First-principles data

WMo4 (Fmmm), (010) surface, 6.7 Å film; PBEsol; mean distance to the nearest neighbour 2.653 Å; distance between the film's outermost nuclei 4.297 Å; shortest distance between two atoms 2.647 Å
ordered AlTe0.5Se0.5 (P-6m2); PBE+D3(BJ); energy of formation -0.4 eV per atom
Ag2InGaSe4(100) slab (I-4), d_slab = 6.0 Å; r²SCAN; calculated band gap 1.0 eV [experiment: bulk AgGa0.5In0.5Se2 (alloy, I-42d): band gap = 1.4 eV (optical transmission edge)]
α-NaFeO2-type potassium bismuth disulfide(10-10) slab, d_slab = 7.2 Å; PBEsol; ionization potential 4.4 eV